DFT results

Co$_{2}$BC$_{3}$ [Fmmm, #69]; HSE12s (remark: doubtful: it relaxed to a cell whose proportions differ from the given one's by over 8%); mean density of states in a window of roughly ±0.4 eV centred on E$_{F}$: 0.130 states/eV per atom; spin polarization ratio near the Fermi energy: -25.40 %; largest on-site spin moment: 2.148 Bohr magnetons
RhCo3Ni2Cu6 [I4/mmm]; MACE-MPA-0 (machine-learned potential); enthalpy of formation: 0.14 eV per atom
VBBiO [P4/nmm, #129]; GGA-PBEsol; magnetization M: 0.41 μB per atom
Sn$_{3}$Pd [Cmce, #64], (100) biaxial strain, ε = +3%; GGA-PBEsol; mean density of states in a window of roughly ±0.4 eV centred on E$_{F}$: 0.384 states/eV per atom; avg. in-plane stress (+ = tension): 4.253 GPa
Ni$_{2}$MnRhSe$_{8}$ [C2/m, #12], at a pressure of 4 GPa; r²SCAN (remark: not the ground state); calculated energy gap: 0.00 eV
C18H12AuS12 [P-1]; DFT-LDA; enthalpy of formation: 0.06 eV per atom
BiYRb$_{2}$S$_{4}$ [P2/m, #10]; r²SCAN; enthalpy of formation: -1.55 eV per atom
BiPtMgLi [F$\bar{4}$3m, #216]; r²SCAN; enthalpy of formation: -0.50 eV per atom
Th3P4-type U$_{3}$Sb$_{4}$, (111) in-plane biaxial strain of +2.4%, no out-of-plane cell relaxation; GGA-PBEsol; calculated energy gap: 0.00 eV
C$_{26}$H$_{10}$F$_{4}$S$_{4}$ [P2$_{1}$/c, #14], at a pressure of 0.5 GPa; HSE06+D3(BJ); calculated smallest direct gap: 2.804 eV; hole conductivity effective mass (directional harmonic mean): 4.774 m₀
scheelite-type VYO$_{4}$ [I4$_{1}$/a, #88]; TPSS; calculated energy gap: 2.99 eV; vs measured: VYO4 (zircon, I41/amd): band gap = 3.8 eV (single crystal, optical absorption and reflectance)
In$_{4}$AuPd$_{2}$ [C2/m, #12]; SevenNet-l3i5 (machine-learned potential); enthalpy of formation: -0.37 eV per atom